First-principles data

r²SCAN+U run on Li4MnW3O12 [P1] finished: theoretical E_gap with SO coupling = 1.82 eV
r2SCAN meta-GGA run on GaAl2N3 [Cm], (101) surface finished: electron affinity (semilocal DFT) = 2.22 eV, ionisation energy I at the semilocal level = 6.13 eV
r²SCAN+rVV10 run on AgCdGaTe3(110) surface [I-42d], against: water finished: ionisation energy I at the semilocal level = 5.19 eV, electron affinity (semilocal DFT) = 4.32 eV
GGA-PBEsol run on Cu16Cd7ZnO32 [I-4] finished: G-modulus = 53 GPa, elastic modulus = 141 GPa
r²SCANh run on Sr24GaSb8O3(BO3)7 [P-6m2] finished: mean atomic volume = 21.4 A^3/atom
r2SCAN meta-GGA run on BiHg8Cd7O16(120) surface [C2/m] finished: E_surf = 0.36 J m-2
r²SCANh run on PbBi16Mg7O48 [Fmmm] finished: mean atomic volume = 12.8 A^3/atom
HSE06 hybrid DFT run on RaBa(O2)2 [Cmmm] finished: theoretical energy gap = 3.94 eV
r2SCAN meta-GGA run on Sr3PtP4 [Immm] finished: elongation of the equilibrium crystal habit = 1.31, degree of flatness of the equilibrium particle shape = 1.07, area fraction of the dominant facet family in the Wulff shape = 33 %, weighted surface energy of the Wulff shape = 0.67 J m-2, formation energy of a 5 nm nanoparticle = -0.985 eV/atom, sphericity (Wulff construction) = 0.91
G0W0 from r²SCAN run on δ-GaSe, start: r²SCAN finished: lowest direct r2SCAN+G0W0 bandgap = 2.21 eV, minimum direct gap minus fundamental gap from G0W0 on top of r2SCAN = 0.00 eV [observed: GaSe (P63mc): band gap 3.5 eV (film, 1 layer, 77 K, scanning tunnelling spectroscopy)]
r2SCAN meta-GGA run on SrAl2O4(110) surface [P21] finished: E_surf = 1.48 J m-2
DD-RSH-CAM with spin-orbit coupling run on InSbS4 [P2/m] finished: theoretical DD-RSH-CAM Eg(min. direct) − Eg(fundamental) = 0.35 eV
r2SCAN meta-GGA run on ZrCu2Zn [Fm-3m] finished: mean atomic volume = 14.6 A^3/atom [observed: volume 14.75 Å³/atom (diffraction)]
r2SCAN meta-GGA run on Ta4Co5 [I4/mmm] finished: formation energy per atom = -0.06 eV/atom
r2SCAN meta-GGA run on Sc2CO [R-3m] finished: compression modulus = 174 GPa
r2SCAN meta-GGA run on Mg9Sn5 [P63/m] finished: compression modulus = 49 GPa
r2SCAN meta-GGA run on YTaN3 [P21/c] finished: compression modulus = 198 GPa
r2SCAN meta-GGA run on In6MoO12 [R-3] finished: density ρ = 6.94 g/cm³, energy above the convex hull of competing phases = 32 meV atom⁻¹, crystal binding energy relative to isolated atoms = 4.72 eV/atom
r2SCAN meta-GGA run on Heusler DyAg2In finished: mean atomic volume = 20.8 A^3/atom [observed: volume 20.62 Å³/atom (diffraction)]
r²SCAN+rVV10 run on ZrTi2(11-22) surface [P6/mmm] finished: E_surf = 2.21 J m-2
r2SCAN meta-GGA run on Mg4Ti5SiO16(010) surface [Cm] finished: IP = 7.18 eV
r2SCAN meta-GGA run on Ag8BiMg16Ga7Te32 [I-42m], (103) surface finished: E_surf = 0.42 J m-2
r2SCAN meta-GGA run on TiNbAs(001) surface [Pnma] finished: E_surf = 1.77 J m-2
RPA on RPBE's orbitals, for r²SCAN's lowest face run on Hf2InC MAX phase finished: surface energy γ (RPA) = 1.96 J m-2
HSE06 hybrid DFT run on CuCd2GaS4 [I-42m] finished: mean atomic volume = 22.1 A^3/atom
r²SCAN+rVV10 run on Sc3PbC(310) surface [Pm-3m] finished: work function = 3.19 eV
r²SCAN+U+rVV10 run on Sr2MnSi2O7 [P-421m] finished: elongation of the equilibrium crystal habit = 1, degree of flatness of the equilibrium particle shape = 1.28, area fraction of the dominant facet family in the Wulff shape = 37 %, weighted surface energy of the Wulff shape = 1.21 J m-2, formation energy of a 5 nm nanoparticle = -2.997 eV/atom, sphericity (Wulff construction) = 0.95
r2SCAN meta-GGA run on delafossite AgAlO2 [R-3m] finished: theoretical direct gap Eg^dir = 3.37 eV, theoretical E_gap with SO coupling = 1.85 eV [observed: band gap 3.2 eV (3-layer polytype, powder, diffuse reflectance)]
HSE06 hybrid DFT run on La2ZnPdO6 [P21/c] finished: formation energy per atom = -2.24 eV/atom
r2SCAN meta-GGA run on BaV8O21(011) surface [P-1] finished: E_surf = 0.28 J m-2
HSE06 hybrid DFT run on NbSb2 [C2/m] finished: theoretical energy gap = 0.00 eV
r2SCAN meta-GGA run on benitoite-type KMgP3O9 finished: density ρ = 2.67 g/cm³, energy above the convex hull of competing phases = 6 meV atom⁻¹, crystal binding energy relative to isolated atoms = 5.29 eV/atom